DFT results

At the SevenNet-0 (machine-learned potential) level, Zn3Au2Ni (P4/mmm) shows a bulk modulus B of 121 GPa.

At the B3LYP level, 2H-SiC (P63mc) shows a calculated Eg^dir of 5.771 eV. When SiC (3C, F-43m) is measured, the smallest direct gap is 6.0 eV (298 K).

According to PET-MAD-S 1.6+D3(BJ) (machine-learned potential), In5NP2As2 (R3m) has a lowest Γ-point phonon frequency excluding acoustic modes (imaginary reported as negative) of 33.08 1/cm.

At the HISS level, AlB2-type calcium disilicide shows a volume of 20.3 A^3/atom. As measured, CaSi2 (P-3m1) has a volume of 22.25 Å³/atom (diffraction).